Q: What does SCAN+rVV10 give for Ti₂Ta₂Zn (Fmmm, no. 69)?
A: The density of states within about 0.2 eV of the Fermi level is 1.200 states/eV per atom.

Task: estimate the r²SCAN result for a substitutional Zr impurity at the Ti site (Zr_{Ti}) (next to 6 N) in Ti₅Al₂CN₂ (R3̄m, no. 166) (1 out of 20).
Answer: lattice constant a 3.029 Å, lattice constant c 48.40 Å, mean distance from the doped site to its 6 nearest neighbours 2.218 Å and change in volume per atom 1.327 %

Task: estimate the r²SCAN result for Cl substituting for I (1-fold site) in AgTl2I3 (R-3) (1 in 18).
Answer: substitution energy -0.41 eV

Task: estimate the r²SCAN+SOC result for the BaAg₂GaSn(100) surface (P4/nmm, no. 129) (film thickness 11.8 Å).
Answer: density of states within about 0.2 eV of the Fermi level 0.547 states/eV per atom

Q: What does r²SCAN+SOC give for a neutral Sc-on-Pd antisite (Sc_{Pd}) (14-fold site) in Sc₅RhPd₄ (P4/mmm, no. 123) (40 atoms per supercell, pure elements as reference) (remark: doubtful: it includes the strain energy of another functional's geometry)?
A: The defect formation energy is 2.61 eV.

Q: What does SG4 give for a neutral missing Pd atom (v_{Pd}) (next to 12 Pd) in Pd₇Te (Fm3̄m, no. 225) (periodic cell with 32 atoms)?
A: The density of states within about 0.4 eV of the Fermi level is 1.207 states/eV per atom.

Task: estimate the r²SCAN+SOC result for the Pd₃Sn(100) surface (I4/mmm, no. 139) (film thickness 6.1 Å).
Answer: work function 4.63 eV

Q: What does LDA give for a neutral missing Mn atom (v_{Mn}) in Ca₂MnSnSe₄ (P2/m, no. 10) (periodic cell with 32 atoms) (remark: doubtful: the moment doesn't fit the electron count, so bands are partly filled on this k-mesh)?
A: The net spin moment of the cell is 13.14 μB and the largest spin moment on one atom is 4.210 μB.

Q: What does r²SCAN give for the (110) surface of MnCo4Pd (P2/m) (4.4 Å film) (remark: doubtful)?
A: The spin polarisation near the Fermi level is -57.76 %.

Task: estimate the BEEF-vdW result for a neutral missing Pd atom (v_{Pd}) in Co₃Pd (P4/mmm, no. 123) (periodic cell with 32 atoms).
Answer: density of states within about 0.4 eV of the Fermi level 1.199 states/eV per atom, spin polarisation near the Fermi level -76.07 %, net spin moment of the cell 44.01 μB and largest spin moment on one atom 1.827 μB

Task: estimate the rMS-RPBEl result for NbPtCu₄ (F4̄3m, no. 216) (remark: doubtful: the average over energy may be far from the value at the Fermi level itself, and can even change the other way).
Answer: density of states within about 0.4 eV of the Fermi level 0.472 states/eV per atom

Task: estimate the PBEsol result for Fe₅Ni₆Cu (Cmmm, no. 65).
Answer: theoretical band gap 0.00 eV

Task: estimate the r²SCAN result for Cd substituting for In (3-fold site) in Ba2AgIn2 (C2/m) (1 in 12).
Answer: substitution energy 0.45 eV

Task: estimate the r²SCAN result for Ti₃Ta₂NbRu₆ (P4mm, no. 99).
Answer: lattice constant a 4.392 Å and lattice constant c 9.372 Å

Task: estimate the r²SCAN result for AgAu₃In₄Sn₄ (P4̄3m, no. 215) (remark: doubtful).
Answer: density of states within about 0.4 eV of the Fermi level 0.348 states/eV per atom

Task: estimate the PBEsol result for Ti₆GaC (R3̄, no. 148).
Answer: lowest optical phonon at the zone centre (negative if imaginary) 103.5 cm⁻¹

Task: estimate the PBEsol+SOC result for a substitutional Gd impurity at the Cd site (Gd_{Cd}) in wurtz-stannite Cu₂CdSiS₄ (1 out of 4) (remark: doubtful).
Answer: net spin moment of the cell 7.104 μB, largest spin moment on one atom 6.585 μB and largest orbital moment on one atom, in size 0.578 μB

Task: estimate the HSE06 result for BaEu2Cu6Al3 (C2/m).
Answer: theoretical band gap 0.00 eV

Task: estimate the PBEsol result for the MgY₂Ag(110) surface (P4/mmm, no. 123) (film thickness 5.2 Å).
Answer: work function 3.66 eV

Task: estimate the optPBE-vdW result for Zr₄Ni₈AlGaSb₂ (C2/m, no. 12) (remark: doubtful: it includes the strain energy of another functional's geometry).
Answer: energy of mixing from Zr2Ni4GaSb and Zr2Ni4AlSb in the P-3m1 structure -0.311 meV/atom

Task: estimate the AM05 result for the (010) surface of Sc2Ni2Si (C2/c) (7.5 Å film) (remark: doubtful: it includes the strain energy of another functional's geometry).
Answer: surface energy 2.02 J/m2

Task: estimate the HSE06 result for SrPSe3 (P21/c) (remark: doubtful: it includes the strain energy of another functional's geometry).
Answer: energy of formation -1.08 eV/atom

Task: estimate the r²SCAN result for the tetragonal rutile vanadium dioxide(101) surface (film thickness 4.8 Å).
Answer: work function 5.36 eV
In the lab, VO2 (P21/c) shows a work function of 4.81 eV.

Q: What does r²SCAN+rVV10 give for the BaAlSnH(112̄0) surface (P3m1, no. 156) (film thickness 4.6 Å)?
A: The theoretical smallest direct gap is 0.835 eV.

Q: What does HSE06 give for the ordered In₀.₅Ga₀.₅S(010) surface (P2₁/m, no. 11) (film thickness 9.2 Å)?
A: The mean distance to the nearest neighbour is 2.360 Å, the distance between the film's outermost nuclei is 8.099 Å and the shortest distance between two atoms is 2.142 Å.

Q: What does PET-OMAD-S (machine-learned potential) give for MoPt₂ (C2/m, no. 12)?
A: The volume is 14.9 Å³/atom.
When MoPt2 (Immm) is measured, the volume is 14.77 Å³/atom (diffraction).

Q: What does PBEsol give for Fr₂CuF₅ (P4/mmm, no. 123)?
A: The density of states within about 0.4 eV of the Fermi level is 0.288 states/eV per atom, the spin polarisation near the Fermi level is 65.16 % and the largest spin moment on one atom is 0.648 μB.

Task: estimate the MACE-MPA-0 (machine-learned potential) result for the (010) surface of Ag3SiTe4 (Pmn21) (7.6 Å film).
Answer: surface energy 0.10 J/m2

Task: estimate the vdW-DF2 result for the (100) surface of HfMoGe (Pnma) (10.4 Å film).
Answer: density of states within about 0.2 eV of the Fermi level 0.614 states/eV per atom

Task: estimate the PBEsol+SOC result for the (100) surface of ErPdAsP (P4/nmm) (3.9 Å film).
Answer: surface energy 1.01 J/m2

Task: estimate the HSE06 result for the (001) surface of Ba4AgGe (C2/c) (9.2 Å film) (remark: doubtful: it includes the strain energy of another functional's geometry).
Answer: surface energy 0.40 J/m2

Task: estimate the vdW-DF-cx result for the Ni₃CuAl₂(101) surface (P4/mmm, no. 123) (film thickness 8.2 Å).
Answer: work function 4.34 eV